RPA@r²SCAN gives HgCu5 (space group P4/mmm, No. 123) an enthalpy of formation of 0.1 eV per atom.
rVV10 gives C4H6O2 (space group Fdd2, No. 43) a calculated lowest direct bandgap of 4.742 eV.
DFT-PBEsol predicts that Tl5Br4I (space group C2/m) (+1.5% biaxial strain in the (001) plane) (remark: doubtful) has a m_h* (harmonic average over directions) of 0.360 mₑ.
vdW-DF-cx predicts that Y3Sc2InN6 (space group Pmm2) has a calculated band gap of 0.5 eV.
HSEsol predicts that MoSn2 (space group Fddd) has a calculated band gap of 0.0 eV.
r²SCAN+D3(BJ) predicts that LiGaSe2 (space group Ibam) has a m_h* (harmonic average over directions) of 0.527 mₑ.
DFT (LDA) predicts that LiH3O2 (space group C2/m, No. 12) ((001) biaxial strain, ε = -0.75%) (remark: doubtful) has a m_h* (harmonic average over directions) of 2.708 mₑ.
DFT-PBEsol gives NaBaLaBr6 (space group P3) (-1% biaxial strain in the (0001) plane) an E(ε) − E(0) of 0.753 meV atom⁻¹ and a direction-averaged in-plane stress σ_ip (positive for tension) of -0.395 GPa.
MACE-MPA-0 (machine-learned potential) predicts that HfFeRhAl (space group F-43m, No. 216) has a min. optical phonon freq. at Γ (imag. as negative) of 166.1 cm-1.
Stillinger-Weber (force field) gives Zn5SeTe4 (space group I-4, No. 82) a shear modulus (VRH average) of 24.60 GPa, a VRH-averaged elastic modulus E of 65.16 GPa, an elastic stiffness constant C11 of 92.36 GPa, an elastic stiffness constant C12 of 46.55 GPa, an elastic stiffness constant C13 of 48.12 GPa and an elastic stiffness constant C33 of 86.32 GPa.
MACE-MPA-0 (machine-learned potential) predicts that Na2ScRuO6 (space group Fm-3m) has a shear modulus (VRH average) of 50.20 GPa, a VRH-averaged elastic modulus E of 132.7 GPa, an elastic stiffness constant C11 of 256.2 GPa, an elastic stiffness constant C12 of 58.16 GPa, an elastic stiffness constant C44 of 30.68 GPa and a Poisson's ratio (Hill) of 0.322.
DFT-r2SCAN gives In2AlSb3 (space group I4/mmm) (+1.5% uniaxial strain along [110]) a calculated band gap of 0.0 eV.
LAK gives TaW3 (space group Immm) a calculated band gap of 0.0 eV.
PET-OMAD-S (machine-learned potential) predicts that Ti2BiSb3 (space group Fmm2, No. 42) ((001) biaxial strain, ε = +0.5%) has an average volume per atom of 22 Å³/atom.
PET-OMat-S (machine-learned potential) gives PbHfS3 (space group Pnma, No. 62) an energy relative to the Pm-3m phase of -187.2 meV atom⁻¹.
DFT (LDA) predicts that ScSiTe3 (space group P-31m) (remark: doubtful: the gap is so narrow that the bands may be inverted) has a m_h* (harmonic average over directions) of 0.278 mₑ.
DFT-HSE06 gives chalcopyrite MgSiAs2 (space group I-42d) (remark: doubtful: it includes the strain energy of another functional's geometry) an enthalpy of formation of -0.4 eV per atom.
Measurements on unstrained MgTiO3 (R-3) find a volume of 10.25 Å³/atom (diffraction). DFT-r2SCAN gives lithium niobate-type MgTiO3 ((0001) biaxial strain, ε = -1%) an average volume per atom of 10 Å³/atom.
WC gives WRh3 (space group I4/mmm, No. 139) (remark: doubtful: it includes the strain energy of another functional's geometry) an energy relative to the P63/mmc phase of 47.39 meV atom⁻¹.
PET-OMAD-S (machine-learned potential) predicts that BaRhIrSn2 (space group I-4m2, No. 119) ((100) biaxial strain, ε_∥ = +2.4%, ε_⊥ = 0) has an E(ε) − E(0) of 12.78 meV atom⁻¹ and a direction-averaged in-plane stress σ_ip (positive for tension) of 3.401 GPa.
DFT-PBEsol predicts that Mg2Hg4Se5S (space group P1) has an average volume per atom of 27 Å³/atom.
PET-OMat-S (machine-learned potential) gives Cr4AgZnS8 (space group F-43m) (remark: without LO-TO splitting) a top zone-centre optical mode of 379 cm-1.
DFT-HSE06 gives Ba2YInAg2S2Se4 (space group C2/m) an average electron effective mass of 0.24 mₑ.
DFT-r2SCAN predicts that Rh3Pd2 (space group R-3m, No. 166) has an a-axis lattice constant of 2.721 Å, a length of lattice vector c of 33.31 Å, a volumetric mass density of 12.17 g/cc and an average nearest-neighbor distance of 2.682 Å.
OFR2 gives W3MnSe8 (space group R-3m) a magnetic moment of 0.2 μB per atom.
DFT-r2SCAN predicts that WCo5 (space group Cmmm, No. 65) has a calculated band gap of 0.0 eV.
AM05 gives LiGaS2 (space group Amm2, No. 38) (remark: doubtful: it includes the strain energy of another functional's geometry) an enthalpy of formation of -0.9 eV per atom.
PET-MAD-S 1.6+D3(BJ) (machine-learned potential) predicts that H3CdSCl3 (space group Pm) has an enthalpy of formation of -0.7 eV per atom.
vdW-DF-cx gives TaMn2Ga (space group P4/mmm) (+3.6% biaxial strain in the (001) plane, other dimensions held) an average DOS within approximately ±0.2 eV of the Fermi level of 0.729 states/eV per atom, a Fermi-surface average of v_F of 2.208 10⁵ m/s, a spin polarization ratio near the Fermi energy of -69.36 % and a highest spin magnetic moment among all atomic sites of 1.295 μ_B.
SevenNet-l3i5 (machine-learned potential) predicts that Fe3Ni5 (space group Cmmm, No. 65) has a min. optical phonon freq. at Γ (imag. as negative) of 115.0 cm-1.
DFT-PBEsol predicts that zinc-blende SnC (space group F-43m) has a volumetric mass density of 6.805 g/cc, an average nearest-neighbor distance of 2.180 Å, an a-axis lattice constant of 5.034 Å and a minimum distance from Sn to any other atom of 2.180 Å.
Experimentally, unstrained ZnS (β, F-43m) has a band gap of 3.54 eV (300 K). DFT-PBEsol predicts that ZnS (space group P63mc) (+2% biaxial strain in the (0001) plane) has a calculated lowest direct bandgap of 1.879 eV.